DFT results

When EuH2 (Pnma) is measured, a = 6.261, b = 3.81, c = 7.224 Å (powder X-ray diffraction, on the paper's own axes). According to DFT (PBEsol), europium dihydride (Pnma, #62) has a lattice constant a of 5.932 Å, a lattice constant b of 3.628 Å, a lattice constant c of 6.901 Å, a density of 6.886 g/cm³, a mean distance to the nearest neighbour of 2.345 Å and a shortest distance from H to its first shell of neighbours of 2.285 Å. According to PET-OMAD-S (machine-learned potential), L10 NiZn (-1.6% biaxial strain in the (001) plane) has a lowest optical phonon at the zone centre (negative if imaginary) of 213.7 cm⁻¹. According to PET-MAD-S 1.6 (machine-learned potential), SiTi (I-4m2) has a volume of 15.8 Å³/atom. Experiment gives unstrained LiInO2 (tetragonal, I41/amd) a band gap of 4.0 eV (powder, UV-vis diffuse reflectance). At the WC level, LiInO2 (I41/amd) (+2.4% biaxial strain in the (001) plane) shows a calculated band gap of 1.95 eV. According to DFT (PBE), cubic ruthenium ditelluride has a lowest optical phonon at the zone centre (negative if imaginary) of 94.95 cm⁻¹. According to DFT (LDA), Ag3Cu3Sn2 (Pmm2, #25) (-0.75% biaxial strain in the (100) plane) has a volume of 15.5 Å³/atom. According to DFT (PBE), Mo5Ge3 (P63/mcm) has a volume of 15.5 Å³/atom. According to DFT (r2SCAN), SrCaTa2O6 (Imm2, #44) (-2.4% biaxial strain in the (001) plane) has a lattice constant a of 5.518 Å, a lattice constant b of 7.758 Å, a lattice constant c of 5.802 Å, a density of 7.829 g/cm³, a mean distance to the nearest neighbour of 2.103 Å and a shortest distance from Sr to its first shell of neighbours of 2.507 Å. At the DFT (PBEsol) level, NbMo3 (Cmmm) (-2% uniaxial strain along [010]) shows a calculated band gap of 0.00 eV. According to DFT (PBEsol), TaNb3C4 (Imm2, #44) (on the lattice of TaNb3N4) has a calculated band gap of 0.00 eV. According to PET-MAD-S 1.6 (machine-learned potential), TaSiC2 (P6_3mc, #186) has a shear modulus (Hill average) of 109.8 GPa, a Young's modulus (Hill average) of 280.1 GPa, an elastic constant C11 of 367.9 GPa, an elastic constant C12 of 91.89 GPa, an elastic constant C13 of 131.0 GPa and an elastic constant C33 of 438.4 GPa. At the DFT (PBE) level, CoRuGeSi (Pmn2_1, #31) shows a density of states within about 0.2 eV of the Fermi level of 0.548 states/eV per atom, a spin polarisation near the Fermi level of -13.43 % and a largest spin moment on one atom of 0.476 μB. At the DFT (PBEsol) level, A7 elemental antimony (+2.25% biaxial strain in the (11-20) plane) shows a strain normal to the (11-20) plane of -1.367 %. At the DFT (LDA) level, CoNb3S6 (P6_322, #182) (-3% biaxial strain in the (0001) plane) shows a density of states within about 0.4 eV of the Fermi level of 0.478 states/eV per atom. In the lab, AlAs (zincblende, F-43m) shows a band gap of 2.15 eV (298 K). At the DFT (LDA) level, wurtzite aluminium arsenide shows a calculated band gap of 1.62 eV. At the DFT (PBE) level, Ge3Si2C7 (Cm, #8) (+2.4% biaxial strain in the (100) plane) shows a density of states within about 0.4 eV of the Fermi level of 0.185 states/eV per atom, an energy relative to the unstrained cell of 11.83 meV/atom and a mean in-plane stress, positive in tension of 7.202 GPa.